[PET-OMat-S (machine-learned potential)] Cd4ZnSeTe4 (R3m): average volume per atom = 33.6 A^3/atom
[PET-OMAD-S (machine-learned potential)] monoclinic MgCu2Al (C2/m): average volume per atom = 13.8 A^3/atom
[GGA-PBEsol] tetragonal MgPd4Zn2Ga (P4/mmm): average volume per atom = 14.2 A^3/atom
[GGA-PBEsol] Mg2Zn2SSe3 (P3m1): average volume per atom = 23.3 A^3/atom
[PET-MAD-S 1.6 (machine-learned potential)] tetragonal Ta3Ru (P4/mmm): average volume per atom = 16.8 A^3/atom
[vdW-DF-cx] BaGa2Se4 (Cccm): average volume per atom = 28.7 A^3/atom
[GGA-PBEsol] tetragonal AlInSe2 (P4/mmm): average volume per atom = 22.3 A^3/atom
[GGA-PBEsol] chalcopyrite silver aluminum sulfide (I-42d): average volume per atom = 20.7 A^3/atom [experimental value: volume = 20.80 Å³/atom (diffraction)]
[HSE] B20 PtAl (P213): average volume per atom = 14.5 A^3/atom
[GGA-PBEsol] LaPtZn (P63/mmc): average volume per atom = 21.5 A^3/atom
[SevenNet-l3i5 (machine-learned potential)] monoclinic Ag2In (C2/c) (remark: doubtful: it relaxed to a cell whose proportions differ from the given one's by over 8%): average volume per atom = 19.7 A^3/atom
[HSE] trigonal SrMn2Bi2 (P-3m1) (remark: not the ground state): average volume per atom = 31.4 A^3/atom